First-principles data

## SnTi3O8 in P2, monoclinic
r2SCAN results
modulus of rigidity: 92 GPa
E: 242 GPa

## U2Ba3N6 in I4/mmm, tetragonal
r2SCAN results
V/N: 18.9 A^3/atom

## InBa(130) surface in Cmcm, orthorhombic
r2SCAN results
remark: perhaps lowered by a distortion
specific surface energy: 0.50 J/m2

## Ir2Sc7S2(001) surface in Imm2, orthorhombic
r2SCAN results
specific surface energy: 1.14 J/m2

## AuMg2(210) surface in Pnma, orthorhombic
the study of adsorption in BEEF-vdW (on RPBE's structures) results
σ_BEEF-vdW(ΔE_ads(H)): 0.17 eV
standard deviation σ_BEEF of the binding energy of adsorbed CO: 0.12 eV
BEEF-vdW ensemble spread of the difference between the H* and CO* binding energies: 0.13 eV

## Nb7Te6(110) surface in P-1, triclinic
RPBE results
E_ads(H) from RPBE: -0.19 eV

## Y15ScMo16O48 in Cm, (100) surface
r2SCAN+U results
specific surface energy: 1.67 J/m2

## AuScGe in P6_3mc, hexagonal
r2SCAN+rVV10 results
V/N: 18.4 A^3/atom
expt.: volume 18.34 Å³/atom (diffraction)

## Ti3La4O12 in R-3, rhombohedral
an optimally tuned hybrid (PBE-based, with a spin-orbit correction) results
calculated difference between the minimum direct gap and the fundamental gap with the optimally tuned hybrid functional: 0.00 eV

## Zn2HgTe3 in Cc, monoclinic
r2SCAN+rVV10 results
modulus of rigidity: 21 GPa
E: 54 GPa

## Y2TeS in R3m
r2SCAN results
formation enthalpy: -1.93 eV/atom

## Bi2SiO5 (bismuth metasilicate) in Cmc2_1, orthorhombic
r2SCAN+rVV10 results
ρ: 7.96 g/cm³
energy above the convex hull of competing phases: 2 meV per atom
E_coh per atom: 5.04 eV/atom

## La2AsI2 in P-3m1, trigonal
vdW-DF3-opt2 results
net magnetization: 0.00 μ_B/atom

## alpha-YDS, gap: HSE06
the Bethe-Salpeter equation (on r2SCAN's bands, from HSE06's gap) results
excitation energy of the lowest bright exciton (using the HSE06 band gap): 6.01 eV

## Sn6PbLa3 in Cmmm, orthorhombic, F_i defect
r2SCAN results
binding energy Eb of one inserted F atom: 3.61 eV
volume change on inserting one F atom: 12.9 Å^3
Δμ_tot of the cell upon incorporation of a single F atom: 0.00 μB

## SnGa4Sb2Te(110) surface in P-42m, tetragonal
HSE06, as a correction to r2SCAN+rVV10 results
E_vac − E_VBM (HSE06): 4.64 eV
electron affinity χ of the lowest-energy surface calculated with HSE06: 4.24 eV